DFT results

compound; space group; method; result; measured
cinnabar-type mercury monoxide; P3_121; hybrid DFT (HSE06); calculated band-gap energy 2.62 eV; HgO (Pnma): band gap 2.2 eV (at an unstated temperature)
KCu6Se5; P-4m2; DFT (r2SCAN); "ρ_ph(300 K) along the best-conducting direction (r2SCAN) 45.47 micro-ohm cm; ρ_max/ρ_min over crystal directions in r2SCAN 5.01; resistivity due to phonon scattering at 77 K, calculated with Ziman's formula 12.63 micro-ohm cm; r2SCAN relative temperature coefficient of the electron-phonon resistivity, d(ln ρ)/dT, at 300 K 0.347 % per K; Drude relaxation time at 300 K (r2SCAN) 9.7 fs; plasma energy ħω_p (r2SCAN) 2.85 eV"; -